Computed values

At the r2SCAN+rVV10 level, Ca₃Fe₂O₅Br₂ (I4/mmm) shows a largest atom-resolved magnetic moment of 3.58 Bohr magnetons, a magnetisation μ_0M of 0.00 T and an energy by which FM order is favored over the best competing order of -376 meV per magnetic atom. At the DD-r2SCANH with spin-orbit coupling level, BiHfTaO₆ (Pna2₁) shows a minimum direct energy gap less the fundamental gap with the dielectric-dependent hybrid DD-r²SCANH of 0.12 eV. At the DFT-r2SCAN level, antiperovskite Ca₃SnO shows a V/N of 22.4 Å³/atom. Measurements on it find a volume of 22.59 Å³/atom (diffraction). According to r2SCAN+rVV10, SnSe (P3m1) has a calculated difference between the minimum direct gap and the fundamental band gap of the freestanding monolayer of 0.24 eV, a single-layer E_vac − E_VBM (E_vac − E_F for a metal) of 6.10 eV, a work function difference ΔΦ between the two faces of a free-standing layer of 0.72 eV, a calculated band gap shift of the free-standing single layer relative to the bulk of 2.57 eV and a net magnetic moment per unit area of a freestanding monolayer of 0 μB per nm². According to AFQMC on cohesion (against r2SCAN), Al2SiO2N2 (P21/m) has an AFQMC correction to the cohesive energy of 0.02 eV/atom. At the DFT-HSE06 level, Rb₃Au₃Bi₂ (R-3m) shows a calculated smallest direct gap of 1.62 eV. According to DFT-HSE06, PbNi₃O₆ (Cmcm) has a calculated smallest direct gap of 1.75 eV. At the DFT-HSE06 level, BiAu₃I₆ (P312) shows a calculated smallest direct gap of 2.74 eV.